According to DFT-r2SCAN, Al2WO6 [P42/mnm] has a bulk modulus of 241 GPa.
At the DFT-r2SCAN level, Y2InGe2 [P4/mbm] shows a heat of formation of -0.81 eV per atom.
At the r²SCAN+rVV10 with HSE06 band edges level, PtSeS/MoSe2 bilayer shows a conduction-band offset (PtSeS minus MoSe2) of -0.667 eV.
At the r²SCAN+rVV10 level, rhombohedral Sb(01-15) deposited on cubic SrS(100) (remark: this method failed a lab check: work of separation) shows a work of separation of 0.316 J/m^2.
According to HSE06 with spin–orbit coupling, the Ge/AlAs1−xSbx (x = 0.1875) interface, coherently strained to (110)-oriented GaAs has a valence-band offset (Ge minus AlAs0.8125Sb0.1875) of 0.829 eV, a calculated E_g(Ge) of 0.711 eV and a calculated E_g(AlAs0.8125Sb0.1875) of 1.40 eV.
According to r²SCAN+rVV10 with HSE06 band edges, F-43m BeSe(110) on Cm ScAl3N4(010) [wurtzite (11-20)] has a valence-band offset (BeSe minus ScAl3N4) of 1.35 eV and a conduction-band offset (BeSe minus ScAl3N4) of -0.359 eV.
At the r²SCAN+rVV10 level, bcc W(110) deposited on fluorite CaF2(111), lattice match 3 shows a closest atomic contact across the interface of 2.24 Å and an interface dipole of 1.54 eV.
At the r²SCAN+rVV10 with HSE06 band edges level, the rock-salt LiF(100)/cubic ScF3(100) interface shows a valence-band offset (LiF minus ScF3) of 2.90 eV and a conduction-band offset (LiF minus ScF3) of 5.96 eV.
According to r²SCAN+rVV10, P-3m1 MgBr2(0001) on I4/mmm Cs2HgO2(001), fit 2 has a work of separation of 0.159 J/m^2, a closest atomic contact across the interface of 3.68 Å and an interface dipole of 0.148 eV.
At the DFT-HSE06 level, Sr3Cu2Sc2O5S2 [I4/mmm] shows a calculated VBM–CBM gap of 3.11 eV. In the lab, Sr3Cu2Sc2O5S2 (I4/mmm) shows an optical gap of 3.1 eV (at an unstated temperature).
At the r²SCAN+rVV10 with HSE06 band edges level, the cubic NaBr(100)/orthorhombic Ag3PS4(100) interface shows a valence-band offset (NaBr minus Ag3PS4) of -1.48 eV and a conduction-band offset (NaBr minus Ag3PS4) of 1.56 eV.
According to r²SCAN+rVV10, fcc Ag(111) deposited on trigonal MgCl2(0001) has a closest atomic contact across the interface of 3.23 Å and an interface dipole of 0.716 eV.
At the r²SCAN+rVV10 level, I-42d CuAlSe2(101) on I-42d CuInS2(101) shows a work of separation of 1.38 J/m^2, a closest atomic contact across the interface of 2.25 Å and an interface dipole of -0.191 eV.
According to r²SCAN+rVV10, P212121 BaGeO3(001) on R-3m RbPrSe2(0001) has a work of separation of 0.250 J/m^2, a closest atomic contact across the interface of 2.74 Å and an interface dipole of 0.383 eV.
According to r²SCAN+rVV10 with HSE06 band edges, the tetragonal ZnF2(100)/monoclinic LuNbO4(110) interface has a valence-band offset (ZnF2 minus LuNbO4) of -2.46 eV and a conduction-band offset (ZnF2 minus LuNbO4) of -1.51 eV.
At the r²SCAN+rVV10 level, hexagonal GaN(10-10) deposited on wurtz-stannite AgCd2GaS4(110) shows a work of separation of 0.874 J/m^2, a closest atomic contact across the interface of 2.25 Å and an interface dipole of -0.644 eV.